Simulation summary

| Formula | Space group | Case | Theory | V/N [Å3/atom] | lab value |
|---|---|---|---|---|---|
| Hf<sub>2</sub>Sn<sub>3</sub>S<sub>2</sub>Se<sub>8</sub> | No. 156 | +3% (0001) biaxial strain | rev-vdW-DF2 | 26.0 | - |
| FeCoCd | P63/mmc | - | DFT (r2SCAN) | 14.4 | - |
| In3AlP4 | Cmmm | - | DFT (r2SCAN) | 19.6 | - |
| Pb3O4 | Pbam | -0.5% biaxial strain in the (001) plane | DFT (r2SCAN) | 16.9 | unstrained Pb3O4 (P42/mbc): volume = 18.20 Å³/atom (293 K, diffraction) |